formula  symmetry  system  functional  remark  formation energy from the elements [eV/atom]  observed
LaPd2As2  I4/mmm  -  RPBE  -  -0.86  -
TiCl4  P21/c  on the r2SCAN+rVV10 structure  RPA  from hcp Ti  -1.68  -
monoclinic copper germanium sulfide  -  -  r²SCAN  -  -0.41  formation enthalpy -213.7 kJ/mol, or -0.3691 eV/atom (298 K, EMF)
α-Bi2O3  P21/c  -  optB88-vdW  -  -1.38  formation enthalpy -573.9 kJ/mol
pseudobrookite magnesium dititanate  -  -  optB88-vdW  -  -3.28  formation enthalpy -2509 kJ/mol (298 K, NIST-JANAF thermochemical tables)
double perovskite cesium sodium bismuth chloride  -  -  r2SCAN+rVV10  -  -1.94  -
B₈Ce₁₅N₂₅  R-3c, no. 167  -  BLYP  -  -1.39  -
tetragonal thallium monosulfide  I4/mcm, no. 140  -  PBE+D3  -  -0.25  formation enthalpy -52.72 kJ/mol (298 K)
zinc blende aluminum phosphide  -  -  PBE0  -  -0.75  formation enthalpy -166.5 kJ/mol (single crystal, 298 K)
As₂Mn₂Sr  P-3m1, no. 164  -  r2SCAN+rVV10  -  -0.92  -
Fe2P-type Pt2Ge  P-62m  -  revPBE+D3  -  -0.40  -
beta-brass (CuZn)  Pm-3m, no. 221  -  r2SCAN0  -  -0.14  formation enthalpy -23 kJ/mol
B20 GeRu  P2₁3, no. 198  -  vdW-DF3-opt2  -  -0.24  -
Au₂Y  I4/mmm, no. 139  -  GGA-PBEsol  -  -0.88  formation enthalpy -253.8 kJ/mol, or -0.8768 eV/atom (high-temperature direct synthesis calorimetry)
Ag2Nb(S2)(P2S6)  Pnma  -  vdW-DF2  -  -0.42  -
rubidium dihydrogen phosphate (RbH₂PO₄)  I-42d, no. 122  -  GGA-PBE  -  -1.82  formation enthalpy -1562.9 kJ/mol, or -2.0248 eV/atom (298 K)
potassium peroxide (K₂O₂)  Cmce, no. 64  -  PBE0  -  -1.04  formation enthalpy -494.1 kJ/mol (298.15 K)
monoclinic Ga2S3  Cc  -  r2SCAN0  -  -0.89  formation enthalpy -516.3 kJ/mol (298 K)
InKO₆Te₂  Pnma, no. 62  -  BEEF-vdW  -  -1.37  -
C40 niobium disilicide  P6₂22, no. 180  -  r²SCAN  -  -0.53  formation enthalpy -138.1 kJ/mol (hexagonal, 298 K)
cadmium stannate (Cd₂SnO₄)  Pbam, no. 55  -  r2SCAN+rVV10, corrected for spin-orbit coupling  -  -1.61  -
monoclinic molybdenum dioxide  -  -  r2SCAN0  -  -2.07  formation enthalpy -588 kJ/mol (298 K)
yttrium orthovanadate (YVO₄)  I4₁/amd, no. 141  -  r²SCAN  -  -3.29  -
Ca3Fe2Si3O12  Ia-3d  -  revPBE+D3  -  -2.56  formation enthalpy -5761.6 kJ/mol, or -2.9857 eV/atom (andradite, 298 K)